How well do first-principles methods describe Na15Pb4 (I-43d)?

Volume
- calculated, r2SCAN meta-GGA: 30.29 Å³/atom
- experiment: 30.89 Å³/atom (diffraction)